First-principles data

## Pb₂HfZrO₆ [P4/mmm, #123]
LDA results
remark: doubtful
hole effective mass (harmonic mean over directions): 1.615 m0

## orthorhombic CrVO₄ [Cmcm, #63]
rSCAN results
net magnetic moment μ: 0.50 μB per atom

## BN [P6̄m2, #187], started as P-6m2
GFN1-xTB (tight binding) results
volume per atom: 9.3 A^3/atom
observed: BN (F-43m): volume 5.91 Å³/atom (diffraction)

## HfO₂ [Pca2₁, #29], +1% biaxial strain in the (001) plane
LDA results
hole effective mass (harmonic mean over directions): 1.820 m0

## LiMg2Pt [Fm-3m], -0.5% biaxial strain in the (001) plane
PBEsol results
computed VBM–CBM gap: 0.00 eV

## SnC₂O₆ [C2, #5]
PBEsol results
E_form: -1.16 eV atom⁻¹

## Y₃VB₇ [Cmcm, #63]
PBE results
a-axis lattice constant: 3.438 Å
b: 15.93 Å
unit-cell edge length c: 9.418 Å

## AuCuIn [F4̄3m, #216], on the lattice of AuAgIn
RPBE results
mean density of states in a window of roughly ±0.2 eV centred on EF: 0.461 states/eV per atom

## Ti4H5 [P-42m], -1.5% biaxial strain in the (001) plane
PBEsol results
mean density of states in a window of roughly ±0.2 eV centred on EF: 0.558 states/eV per atom
E(ε) − E(0): 1.661 meV/atom
direction-averaged in-plane stress σip (positive for tension): -2.167 GPa

## GeSi₂O₆ [C222, #21], +2.25% biaxial strain in the (001) plane, other dimensions held
PBE results
E(ε) − E(0): 10.75 meV/atom
direction-averaged in-plane stress σip (positive for tension): 5.226 GPa

## TiNiAl₂ [I4/mmm, #139], +3% uniaxial strain along [001]
r2SCAN results
remark: doubtful
E(ε) − E(0): -1.678 meV/atom
applied uniaxial stress (σ > 0 for tension): -0.673 GPa

## rutile TiO2 [P42/mnm], +2.4% biaxial strain in the (110) plane
PW91 results
remark: doubtful
CBM effective mass: 0.88 m0
observed: unstrained TiO2 (anatase, I41/amd): electron mass 1 m_e (smallest effective mass, slightly oxygen-deficient)

## LuRuB [P6̄2m, #189]
r2SCAN results
computed VBM–CBM gap: 0.00 eV

## BaSrTi₂O₆ [Amm2, #38], -1.5% uniaxial strain along [001]
LDA results
CBM effective mass: 0.59 m0

## Cu₂InGaO₄ [Pnnm, #58], +1% biaxial strain in the (100) plane
PBE results
a-axis lattice constant: 5.501 Å
b: 11.72 Å
unit-cell edge length c: 3.218 Å
theoretical density: 6.014 g/cm^3
mean nearest-neighbour (NN) spacing: 1.932 Å
min. Cu–1NN distance: 1.872 Å

## Cd2Zn2S3Se [P3m1]
GLLB-SC results
computed minimum direct energy gap: 1.855 eV

## Lu₂TaNbO₈ [P2, #3], +2.4% biaxial strain in the (010) plane
PBE results
longest center-to-vertex distance in the Nb coordination polyhedron: 1.987 Å
strain along the (010) plane normal: -3.361 %

## Ta₃TiSi₈ [C222, #21], +1.2% uniaxial strain along [010]
r2SCAN results
computed VBM–CBM gap: 0.00 eV

## SnZnO2 [P4mm]
PBE+D3(BJ) results
remark: doubtful
hole effective mass (harmonic mean over directions): 1.020 m0

## NiAs-type CrSb, at 5 GPa
LDA results
mean density of states in a window of roughly ±0.2 eV centred on EF: 0.708 states/eV per atom
spin polarization around the Fermi energy: 23.59 %
maximum spin magnetic moment on a single atom: 2.161 μ_B
observed: CrSb (B8_1 (NiAs type), P63/mmc) at ambient pressure: ordered moment 2.7 μB (for Cr, given as 2S, below Neel point, neutron diffraction)

## HfZrSiGe [Pmma, #51], on the lattice of HfTiSiGe
MACE-MPA-0 (machine-learned potential) results
Voigt–Reuss–Hill shear modulus: 52.81 GPa
VRH Young's modulus: 144.9 GPa
polycrystalline Poisson's ratio ν (Hill average): 0.371
longitudinal acoustic velocity (polycrystalline average): 5.323 km s⁻¹
polycrystalline transverse sound velocity: 2.407 km s⁻¹
Debye temperature (elastic): 315.1 K

## CaGa₂Al₂ [C2/m, #12]
rVV10 results
remark: doubtful
mean density of states in a window of roughly ±0.2 eV centred on EF: 0.245 states/eV per atom

## Pt3Ni3Sn2 [P-4m2]
PET-OMat-S (machine-learned potential) results
Voigt–Reuss–Hill shear modulus: 59.00 GPa
VRH Young's modulus: 159.4 GPa
elastic stiffness constant C11: 237.0 GPa
elastic stiffness constant C12: 154.1 GPa
elastic stiffness constant C13: 142.8 GPa
elastic stiffness constant C33: 252.6 GPa

## BiAlSb2Te6 [R3m]
rev-vdW-DF2 results
E_form: -0.20 eV atom⁻¹